{"formula": "TiNbSi4 (titanium niobium silicide)", "sg": "F222", "case": "(110)-oriented surface, 4.2 Å film", "xc": "PBE", "mean distance to the nearest neighbour [Å]": 2.505, "distance between the film's outermost nuclei [Å]": 2.305, "shortest distance between two atoms [Å]": 2.463}
{"formula": "intermetallic Li2PdAl", "sg": "F-43m", "case": "neutral Pd antisite on the Al site, 32-atom cell, from the pure elements", "xc": "PET-MAD-S 1.6 (machine-learned potential)", "formation energy [eV]": 0.50}
{"formula": "SnSiO4 (100) surface", "sg": "P21", "case": "9.3 Å film", "xc": "rSCAN", "electron affinity [eV]": 5.60}
{"formula": "TaMoS2Se2", "sg": "P3m1", "case": "neutral Ta monovacancy, 24-atom cell, from the pure elements", "xc": "MACE-MPA-0 (machine-learned potential)", "remark": "doubtful: it includes the strain energy of another functional's geometry", "formation energy [eV]": 4.32}
{"formula": "hcp Rh (0001) surface", "case": "6.6 Å film", "observed": "Rh (fcc, Fm-3m): work function = 4.98 eV (298 K)", "xc": "PBE", "work function [eV]": 5.27}
{"formula": "Ga2SbBi", "sg": "I-42d", "case": "(110) surface, 4.5 Å film", "xc": "PBE", "surface energy [J/m²]": 0.31}
{"formula": "hcp Ru (0001) surface", "case": "6.4 Å film", "observed": "work function = 5.4 eV (hcp, single crystal, (0001) face)", "xc": "PBE", "work function [eV]": 4.97}
{"formula": "In3Ga3P2As4", "sg": "C222", "xc": "PBE", "formation energy [eV per atom]": -0.28}
{"formula": "TaWSe4", "sg": "Pmmn", "observed": "W0.50Ta0.50Se2 (alloy, CdCl2 type, R-3m): density = 8.999 g/cm³ (powder, X-ray density)", "xc": "PBE+D3(BJ)", "lattice constant a [Å]": 3.349, "lattice constant b [Å]": 12.68, "lattice constant c [Å]": 5.808, "density [g/cm³]": 9.165, "mean distance to the nearest neighbour [Å]": 2.552, "mean spacing of the layers [Å]": 6.341}
{"formula": "low cristobalite (SiO2)", "case": "(100)-oriented surface, 4.9 Å film", "observed": "SiO2 (phase not stated): mean surface energy = 0.287 J/m² (surface free energy in vacuo)", "xc": "BKS (force field)", "surface energy [J/m²]": 1.91}
{"formula": "rock-salt InN (110) surface", "case": "11.5 Å film", "xc": "PBEsol", "mean distance to the nearest neighbour [Å]": 2.268, "distance between the film's outermost nuclei [Å]": 9.784, "shortest distance between two atoms [Å]": 2.193}
{"formula": "CaPd2Si2 (calcium palladium silicide)", "sg": "I4/mmm", "observed": "a = 4.22, c = 9.77 Å", "xc": "r²SCAN", "lattice constant a [Å]": 4.195, "lattice constant c [Å]": 9.892}
{"formula": "4H-NbSe2", "sg": "P-6m2", "case": "2D form, 5 layers", "observed": "NbSe2 (P63/mmc): work function = 5.9 eV", "xc": "LDA", "work function [eV]": 5.86}
{"formula": "CrB-type NiB", "case": "Cu atom occupying a Ni lattice site, 12.5% Cu", "xc": "PBE", "density of states within about 0.4 eV of the Fermi level [states/eV per atom]": 0.361}
{"formula": "intermetallic FeNi4", "sg": "I4/m", "case": "neutral Ni monovacancy, 30-atom cell", "xc": "PBE", "density of states within about 0.4 eV of the Fermi level [states/eV per atom]": 1.163, "spin polarisation near the Fermi level [%]": -60.73, "net spin moment of the cell [μB]": 31.1, "largest spin moment on one atom [μB]": 2.851}
{"formula": "Zn6S5Se", "sg": "P3m1", "case": "Al atom occupying a Zn lattice site (site 4 of 6), 1 in 18", "xc": "PBE+D3(BJ)", "substitution energy [eV]": 1.03}